DFT results

WAl5(0001) (P6_322) (outer planes as cut: Al2W/Al3/Al2W/Al3 at depths of 0.0/2.2/4.4/6.6 Å) was studied in rev-vdW-DF2 (remark: not checked against measurements), where its WF equals 4.44 eV.
The (211) surface plane of nickel monoaluminide (NiAl) (Pm-3m) was studied in optB88-vdW//rev-vdW-DF2 (remark: not checked against measurements), where its WF equals 4.63 eV. Measurements on NiAl (Pm-3m) find a work function of 4.8 eV (single crystal, (110) face).
Within DFT-PBEsol, the Cl-covered Ir(111) surface at θ = 0.25 ML (remark: the added element's arrangement is assumed) is found to have a WF of 4.87 eV.
Within optB88-vdW//rev-vdW-DF2, the (131) surface plane of zirconium disilicide (ZrSi2) (Cmcm) (outer planes as cut: Si2/ZrSi/Si/Zr at depths of 0.0/0.2/2.1/2.2 Å, axes: 3.7 × 14.8 × 3.7 Å) (remark: not checked against measurements) is found to have a WF of 4.36 eV. Measurements on ZrSi2 (Cmcm) find a work function of 3.9 eV.
The (201) surface of NiSi (Pnma) (outer planes as cut: Ni/Si/Ni/Si at depths of 0.0/0.1/0.3/0.6 Å, axes: 5.2 × 3.4 × 5.6 Å) was studied in r2SCAN+rVV10//rev-vdW-DF2 (remark: not checked against measurements), where its WF equals 4.95 eV. Experiment gives NiSi (Pnma) a work function of 4.82 eV.
pseudomorphic 2 ML W/Mo(110) was studied in RPBE (remark: the added element's arrangement is assumed), where its WF equals 4.67 eV.
Within r2SCAN+rVV10//rev-vdW-DF2, the (110) surface of Mo3Al (Pm-3n) (outer planes as cut: Mo2/Mo2/Al2/Mo2 at depths of 0.0/0.9/1.8/2.6 Å) (remark: not checked against measurements) is found to have a WF of 4.58 eV.
Within RPBE//rev-vdW-DF2, the (110) surface plane of titanium monosilicide (TiSi) (Pnma) (outer planes as cut: Si/Si/Ti/Ti at depths of 0.0/0.3/0.7/1.2 Å, axes: 6.5 × 3.6 × 5.0 Å) (remark: not checked against measurements) is found to have a WF of 4.87 eV.